Calculated properties

Task: estimate the PBEsol result for Ta2LiNaS6 (space group Cmmm, no. 65).
Answer: volume 19.7 Å3/atom

Experiment gives unstrained PdTh (Pnma) a volume of 24.25 Å³/atom (diffraction).
Task: estimate the PBEsol result for PdTh (space group Pnma, no. 62) (under biaxial strain of +1% in the (001) plane).
Answer: volume 23.7 Å3/atom